{"compound": "tetragonal CaZn6Al", "space_group": "#123", "method": "r2SCAN", "volume [A^3/atom]": 18.1}
{"compound": "tetragonal K3Zn2Cl2F5", "space_group": "#139", "method": "r2SCAN", "minimum Zn–F interatomic distance [angstrom]": 1.99, "minimum Zn–Cl interatomic distance [angstrom]": 2.38, "minimum K–F interatomic distance [angstrom]": 2.81}
{"compound": "orthorhombic Eu2ScNbO7", "space_group": "#74", "method": "r2SCAN", "enthalpy of formation [eV atom⁻¹]": -3.32}
{"compound": "orthorhombic Li2CuRhF8", "space_group": "#65", "method": "r2SCAN", "minimum Cu–F interatomic distance [angstrom]": 1.85, "minimum Rh–F interatomic distance [angstrom]": 1.90, "minimum Li–F interatomic distance [angstrom]": 1.95}
{"compound": "orthorhombic CaAuGe", "space_group": "#62", "method": "r2SCAN", "unscreened intraband plasma energy [eV]": 2.76, "lowest bare plasma energy over all polarisations [eV]": 1.56, "energy of the lowest plasmon mode [eV]": 12.97, "solar absorptance αs (opaque) [%]": 50, "visible light transmittance of a 10 nm film [%]": 26, "spectral width of the hyperbolic regime [eV]": 0.04}
{"compound": "orthorhombic Fe3Ni2Pd2", "space_group": "#65", "method": "r2SCAN", "Vzz at the Ni nucleus [×10²¹ V/m²]": -1.47, "electric field gradient asymmetry η at the nickel nucleus": 0.79, "Ni quadrupolar coupling constant CQ (absolute value) [MHz]": 5.76, "highest pure quadrupole resonance frequency of nickel [MHz]": 3.16, "Vzz at the Pd nucleus [×10²¹ V/m²]": 3.60, "electric field gradient asymmetry η at the palladium nucleus": 0.23}
{"compound": "monoclinic ordered Mg0.5Hg0.5Se", "space_group": "#12", "method": "HSE06", "calculated bandgap [eV]": 1.73}
{"compound": "Ca4LaSe5", "space_group": "I4/mmm", "method": "r2SCAN+rVV10", "unscreened intraband plasma energy [eV]": 2.40, "lowest bare plasma energy over all polarisations [eV]": 0.73, "energy of the lowest plasmon mode [eV]": 1.19, "interband transition threshold [eV]": 3.37, "extent of the optically clear region above the plasmon energy [eV]": 2.18, "solar absorptance αs (opaque) [%]": 75}
{"compound": "monoclinic Y4NiAl", "space_group": "#11", "method": "r2SCAN", "unscreened intraband plasma energy [eV]": 2.09, "lowest bare plasma energy over all polarisations [eV]": 1.82, "energy of the lowest plasmon mode [eV]": 12.61, "−ε′/ε″ (633 nm)": 0.05, "solar absorptance αs (opaque) [%]": 44, "visible light transmittance of a 10 nm film [%]": 27}
{"compound": "monoclinic C2H6N8O3Pb", "space_group": "#14", "method": "r2SCAN+rVV10", "volume [A^3/atom]": 10.3, "measured": "volume 10.95 Å³/atom (296 K, diffraction)"}
{"compound": "hexagonal ZrV3S6", "space_group": "#182", "method": "HSE06", "calculated smallest valence-to-conduction band separation at the same k-point [eV]": 1.10}
{"compound": "Ga2AsSe4", "space_group": "P4/nnc", "method": "HSE06", "calculated smallest valence-to-conduction band separation at the same k-point [eV]": 2.26, "calculated fundamental gap including spin–orbit effects [eV]": 2.12}
{"compound": "Hf2CuZn6", "space_group": "P-3m1", "method": "r2SCAN", "volume [A^3/atom]": 15.4}
{"compound": "NbRuPd2", "space_group": "P4/mmm", "method": "r2SCAN", "absorptive part of the interband relative permittivity at 3 eV": 27, "absorptive part of the interband relative permittivity at 5 eV": 8.0}
{"compound": "orthorhombic Sc3Ir4P4", "space_group": "#71", "method": "r2SCAN", "calculated bandgap [eV]": 0.00}
{"compound": "cubic Rb2BiCuBr6", "space_group": "#225", "method": "r2SCAN+rVV10", "highest pure quadrupole resonance frequency of bromine [MHz]": 106}